WNb2S2Se2Te2 (P3m1, trigonal) / DFT (r2SCAN) / DOS within ~0.4 eV of EF: 0.580 states/eV per atom
Fe4PtNi5 (C2/m) / PBEsol+DMFT / maximum long-time d-shell magnetic moment in the paramagnetic phase: 2.410 μ_B / max. d-shell μ_inst: 2.683 μ_B
Sc2O3 (C2/m, monoclinic) / DFT (r2SCAN) / volume: 12.1 Å³ per atom; vs measured: Sc2O3 (Ia-3): volume 11.89 Å³/atom (296 K, diffraction)
VTa2SiC4 (R3m) / SevenNet-l3i5 (machine-learned potential) / arithmetic mean of the Voigt and Reuss shear moduli: 114.8 GPa / Young's modulus (Voigt–Reuss–Hill average): 305.1 GPa / single-crystal elastic constant C11: 425.4 GPa / single-crystal elastic constant C12: 212.2 GPa / single-crystal elastic constant C13: 226.7 GPa / single-crystal elastic constant C33: 507.4 GPa
GeH2Br2 (C2/c) / evGW0@r2SCAN / theoretical smallest direct gap: 7.393 eV
Ru2Co3Si10 (R-3m, rhombohedral) / PET-OMat-S (machine-learned potential) / formation energy: -0.37 eV per atom
1T-ZrTe2, +2% strain along the [11-20] axis, no transverse cell relaxation / rev-vdW-DF2 / theoretical band gap: 0.00 eV
MgSc3Se (Cmmm, orthorhombic) / DFT-PBEsol / volume: 24.2 Å³ per atom
Cd2PbSiAs4 (I-42m) / GAM / theoretical band gap: 0.00 eV
KScSSe (R3m) / hybrid DFT (HSE06) / theoretical band gap: 2.39 eV
WCo3Si4 (R3) / hybrid DFT (HSE06) / DOS within ~0.2 eV of EF: 0.270 states/eV per atom
SnHg2Mg3Se6 (C2, monoclinic) / DFT (r2SCAN) / crystal density: 6.455 g/cm3 / ⟨dNN⟩: 2.751 angstrom / cell length a: 6.914 angstrom / b: 12.15 angstrom / cell length c: 6.887 angstrom / angle β between the conventional lattice vectors a and c: 108.5 deg
Co6Al5Si (Cmmm, orthorhombic) / DFT-PBEsol / DOS within ~0.4 eV of EF: 0.547 states/eV per atom / DOS spin polarization near EF: 17.11 % / arithmetic mean of the Voigt and Reuss shear moduli: 87.71 GPa / Young's modulus (Voigt–Reuss–Hill average): 229.4 GPa / highest spin magnetic moment among all atomic sites: 0.226 μ_B / Poisson's ratio (Voigt–Reuss–Hill average): 0.308
ScTi3Bi2P2 (P3m1, trigonal) / DFT-PBEsol / optical reflectance for 589 nm light: 47.32 % / refractive index at a wavelength of 589 nm: 3.439 / extinction coefficient k at 589 nm: 2.531 / refractive index at a wavelength of 193 nm: 1.391 / extinction coefficient k at 193 nm: 2.224 / lowest zone-center optical phonon frequency (negative if imaginary): 63.97 cm-1
RbLiCuP (P21/m, monoclinic) / DFT-PBEsol / volume: 23.4 Å³ per atom
W2Mo2S5Te3 (P3m1, trigonal) / rev-vdW-DF2 / volume: 20.4 Å³ per atom
MgMnSe2 (P-4m2, tetragonal), 1.5 GPa / LMBJ / net spin moment: 1.25 Bohr magnetons per atom
BaNi3 (R-3m, rhombohedral), (0001) biaxial strain, ε = +1.5% / DFT-PBEsol / theoretical band gap: 0.00 eV
MgCd2Sn2Te5 (R-3m) / SevenNet-l3i5 (machine-learned potential) / K0: 43 GPa
W2Co3Cu (R-3m), on the lattice of Nb2Co3Cu / mBEEF / net spin moment: 0.98 Bohr magnetons per atom
C12H10Cl2HgN2O4 (P-1, triclinic), 2 GPa / r2SCAN+D3(BJ) / cell length a: 3.631 angstrom / b: 6.202 angstrom / cell length c: 14.22 angstrom / crystal density: 2.777 g/cm3 / ⟨dNN⟩: 1.262 angstrom / shortest N nearest-neighbour distance: 1.326 angstrom; vs measured: C12H10Cl2HgN2O4 (P-1): a = 3.83, b = 6.563, c = 14.583 Å (single crystal, 298 K, single-crystal X-ray diffraction, on the paper's own axes)
MgGa2Te4 (Aem2, orthorhombic) / HSE12 / theoretical band gap: 1.98 eV
Au2HgSiSSe3 (Cm, monoclinic) / DFT (r2SCAN) (remark: doubtful: two programs disagree under PBEsol) / CBM effective mass: 0.39 m₀
MnGeSe4 (C2/m, monoclinic), ↑↓↑↓ spin stacking of (010) planes / DFT (LDA) / net spin moment: 0.00 Bohr magnetons per atom